{"compound": "KCrO2", "space_group": "C2/m", "system": "+2% biaxial strain in the (100) plane", "method": "DFT (PBE)", "largest spin moment on one atom [μB]": 2.969}
{"compound": "TiBrCl", "space_group": "Imma", "method": "DFT-LDA", "largest spin moment on one atom [μB]": 1.851}
{"compound": "HfZr₂MoO₈ (hafnium zirconium molybdenum oxide)", "space_group": "P-4m2", "method": "HSE06@PBE", "largest spin moment on one atom [μB]": 1.673}
{"compound": "Li2NiW2O8", "space_group": "P-1", "method": "SCAN", "largest spin moment on one atom [μB]": 1.671, "measured": "ordered moment 1.8 μB (for Ni, at 1.5 K, by neutron diffraction, on a powder)"}
{"compound": "sodium cobalt oxide", "space_group": "Pmmn", "method": "DFT (PBEsol)", "remark": "doubtful", "largest spin moment on one atom [μB]": 0.640, "energy relative to the R-3m structure [meV/atom]": 141.9}
{"compound": "VNi₂TeO₆", "space_group": "R3", "method": "PBE+U", "largest spin moment on one atom [μB]": 1.760}
{"compound": "ilmenite-type manganese metagermanate", "space_group": "R-3", "method": "r²SCAN+rVV10", "largest spin moment on one atom [μB]": 4.496, "measured": "ordered moment 4.6 μB (for Mn, 4.2 K, time-of-flight neutron powder diffraction)"}
{"compound": "NiZn₃Fe₈O₁₆ (nickel zinc iron oxide)", "space_group": "Pmm2", "method": "PBE+U", "largest spin moment on one atom [μB]": 4.290}
{"compound": "NaFeVO₄ (sodium iron vanadium oxide)", "space_group": "Cmcm", "method": "r2SCAN meta-GGA", "largest spin moment on one atom [μB]": 3.630}
{"compound": "MgSc₂FeSn₃ intermetallic", "space_group": "Pnma", "method": "DFT (PBE)", "largest spin moment on one atom [μB]": 1.930}
{"compound": "MnGeS2", "space_group": "Pmmm", "method": "DFT (PBE)", "largest spin moment on one atom [μB]": 4.492}
{"compound": "Cs₃Fe₂F₉ (cesium iron fluoride)", "space_group": "P6₃/mmc", "method": "PBE+U", "largest spin moment on one atom [μB]": 4.390}
{"compound": "rutile manganese dioxide", "method": "SCAN", "largest spin moment on one atom [μB]": 2.589, "measured": "ordered moment 2.34 μB (rutile, for Mn, neutron scattering)"}
{"compound": "iron(III) antimonate", "space_group": "Cmmm", "system": "+2.4% uniaxial strain along [010]", "method": "LDA+U", "largest spin moment on one atom [μB]": 3.858}
{"compound": "Rb₄MgNi₃F₁₂ (rubidium magnesium nickel fluoride)", "space_group": "Cmmm", "method": "PBE+U", "largest spin moment on one atom [μB]": 1.850}
{"compound": "Fe₂CdSiO₆", "space_group": "P-3m1", "method": "DFT (PBEsol)", "remark": "doubtful", "largest spin moment on one atom [μB]": 2.828}
{"compound": "silver chromium disulfide", "space_group": "P-3m1", "method": "HSEsol", "largest spin moment on one atom [μB]": 3.083, "measured": "AgCrS2 (R3m): ordered moment 2.66 μB (for Cr, 1.5 K, neutron powder diffraction)"}
{"compound": "MnBi₂Te₄ (manganese bismuth telluride)", "space_group": "R-3m", "system": "-4.5% uniaxial strain along [11-20], other dimensions held", "method": "DFT-LDA", "largest spin moment on one atom [μB]": 4.101, "energy relative to the unstrained cell [meV/atom]": 16.94, "uniaxial stress, positive in tension [GPa]": -4.208, "measured": "unstrained MnBi2Te4 (R-3m): ordered moment 4.04 μB (for Mn, 10 K, neutron powder diffraction)"}
{"compound": "Na₃CuV₃O₈ (sodium copper vanadium oxide)", "space_group": "P-1", "method": "r2SCAN meta-GGA", "largest spin moment on one atom [μB]": 1.700}
{"compound": "CrPCl", "system": "sheet, +3% uniaxial strain in its plane, at right angles to a shortest lattice vector", "method": "DFT (PBEsol)", "largest spin moment on one atom [μB]": 2.158, "energy relative to the unstrained cell [meV/atom]": 4.890, "uniaxial stress, positive in tension [N/m]": 1.538}
{"compound": "Na₂VWO₆ (sodium vanadium tungsten oxide)", "space_group": "Pnn2", "method": "PBE+U", "largest spin moment on one atom [μB]": 1.020}
{"compound": "La₂FeAlO₆ (lanthanum iron aluminum oxide)", "space_group": "P4/mmm", "method": "r2SCAN meta-GGA", "remark": "doubtful", "largest spin moment on one atom [μB]": 2.345}
{"compound": "Cu2FeSnSe4", "space_group": "I-42m", "system": "+1% biaxial strain in the (001) plane", "method": "HSE03", "largest spin moment on one atom [μB]": 3.347}
{"compound": "ilmenite-type NiMnO₃", "system": "-2.4% biaxial strain in the (11-20) plane, other dimensions held", "method": "PBE+U", "largest spin moment on one atom [μB]": 2.847, "measured": "unstrained NiMnO3 (R-3): ordered moment 2.2 μB (for Mn, neutron diffraction)"}
{"compound": "CsK₂Fe₂O₄ (cesium potassium iron oxide)", "space_group": "Cmcm", "method": "r2SCAN meta-GGA", "largest spin moment on one atom [μB]": 3.620}
{"compound": "VTiNbO6", "space_group": "Cm", "system": "+3% biaxial strain in the (001) plane", "method": "HSE06 hybrid DFT", "largest spin moment on one atom [μB]": 1.831}
{"compound": "nickel(II) chloride", "system": "two-dimensional crystal", "method": "TPSS", "largest spin moment on one atom [μB]": 1.500}
{"compound": "CdMnTe₂ (cadmium manganese telluride)", "space_group": "Pmmm", "method": "LAK", "largest spin moment on one atom [μB]": 4.323}
{"compound": "ilmenite nickel(II) titanate", "space_group": "R-3", "method": "AM05", "largest spin moment on one atom [μB]": 1.499, "measured": "ordered moment 2.2 μB (trigonal, for Ni, 4.2 K)"}
{"compound": "Na₄Mn₃FeO₈ (sodium manganese iron oxide)", "space_group": "P2/m", "method": "PBE+U", "largest spin moment on one atom [μB]": 4.260}
{"compound": "Cs₂TlFeF₆ (cesium thallium iron fluoride)", "space_group": "Fm-3m", "method": "DFT (PBE)", "largest spin moment on one atom [μB]": 4.139}
{"compound": "AgCuCoSn intermetallic", "space_group": "F-43m", "system": "at 10 GPa", "method": "r2SCAN meta-GGA", "remark": "doubtful", "largest spin moment on one atom [μB]": 1.510}